Within r²SCAN, Co2 Si1 Ti1 (space group Fm-3m, #225) is found to have a crystal elongation from the Wulff construction of 1, a Wulff shape flatness of 1, a Wulff-averaged surface energy of 2.483 J/m², an energy of formation for a particle 5 nanometres in size of -0.452 eV atom⁻¹ and a sphericity (Wulff construction) of 0.93.
Within r²SCAN, LaScNi2Si2 (space group P-3m1) is found to have a net magnetization of 0.00 μB/atom.
The (331) surface of ThB12 (space group Fm-3m) was studied in r²SCAN+rVV10, where its WF equals 3.74 eV.
Within r²SCAN+U+rVV10, Hg2 Ni1 O6 Te1 (space group R-3, #148) is found to have a net magnetization of 0.00 μB/atom.
O2 Rb1 Sc1 (space group R-3m, #166) was studied in r²SCAN+rVV10, where its net magnetization equals 0.00 μB/atom.
Within the study of a defect (r²SCAN, against HSE06's band edges), interstitial H in ScGa7N8 (space group Cm) is found to have a defect formation energy E<sub>f</sub> (E<sub>F</sub> at midgap, most favorable chemical potentials) of 0.96 eV.
Within r²SCANh, Ca7 Cu16 Mg1 S16 (space group P-3m1, #164) is found to have a net magnetization of 0.00 μB/atom.
Within r²SCAN, the (010) surface of BaPbTi2O6 (space group Amm2) (remark: a learned potential puts a cut that couldn't be used 0.17 J/m² lower) is found to have a semilocal EA of 3.40 eV and an E<sub>vac</sub> − E<sub>VBM</sub> (semilocal DFT) of 5.67 eV.
Within r²SCAN+rVV10, Ca2 Ir2 O7 (space group Fd-3m, #227) is found to have a density ρ of 7.30 g/cc, a decomposition energy (negative if stable) of -12 meV per atom, an atomisation energy per atom of 5.43 eV atom⁻¹ and a total density of states (TDOS) at E<sub>F</sub> of 0.45 per eV per atom.
Within r²SCAN, O9 Si4 Sr1 (space group P321, #150) is found to have an atomic volume of 11.3 Å³/atom.
Within r²SCAN+rVV10, B2 ruthenium monosilicide is found to have an atomic volume of 12.3 Å³/atom.
The (010) surface of Bi2 O7 Si2 (space group C2/m, #12) was studied in r²SCAN, where its surface energy equals 0.47 J/m².
Within r²SCAN, Cd1 Mg1 O4 Zn2 (space group I-42m, #121) is found to have a formation enthalpy of -1.80 eV atom⁻¹.
Within r²SCAN, Ge1 Rh1 Te1 (space group Pbca, #61) is found to have a density ρ of 8.45 g/cc, a decomposition energy (negative if stable) of -51 meV per atom and an atomisation energy per atom of 4.38 eV atom⁻¹.
Within an optimally tuned hybrid (PBE-based), Ag2 As1 Cu1 S4 (space group I-4, #82) is found to have a tuned percentage of short-range HF exchange of 24.3 % and a position variance ⟨r²⟩ − ⟨r⟩² of the tuning Wannier function of 2.12 Å².
Within r²SCAN, Ag1 Cd1 In1 S3 (space group Pna2<sub>1</sub>, #33) is found to have an atomic volume of 24.9 Å³/atom.
Within HSE06, calcium metaniobate (space group C2/m, #12) is found to have a calculated bandgap energy of 5.27 eV.
The (110) surface of Ag1 Mg2 Pd1 (space group P4/mmm, #123) was studied in r²SCAN, where its WF equals 4.06 eV.
osmium monosilicide (space group Pm-3m, #221) was studied in LDA, where its density ρ equals 14.57 g/cc, its decomposition energy (negative if stable) equals 13 meV per atom and its total density of states (TDOS) at E<sub>F</sub> equals 0.14 per eV per atom. When it is measured, the density is 13.98 g/cm³ (CsCl type).
A neutral Fe vacancy in Fe5Pt6Al (space group Cmmm) (Fe-rich) was studied in r²SCAN, where its formation energy equals 0.87 eV.
high-temperature trivanadium pentoxide (space group C2/c, #15) was studied in r²SCAN, where its B<sub>0</sub> equals 222 GPa. As measured, V3O5 (phase not stated) has a bulk modulus of 269 GPa (single crystal, isothermal, linear P-V fit to 5.5 GPa, static compression).
O7 S1 Te2 (space group Pmn2<sub>1</sub>, #31) was studied in G₀W₀@r²SCAN, where its quasi-particle gap from single-shot GW equals 5.78 eV.
Within r²SCAN, cubic barium metastannate is found to have a calculated min. direct gap of 1.99 eV. As measured, it has a smallest direct gap of 3.1 eV (cubic perovskite, single crystal, optical transmission).
Within r²SCAN, β-niobium monohydride is found to have a rigidity modulus of 68 GPa and a Young's modulus (Y) of 182 GPa.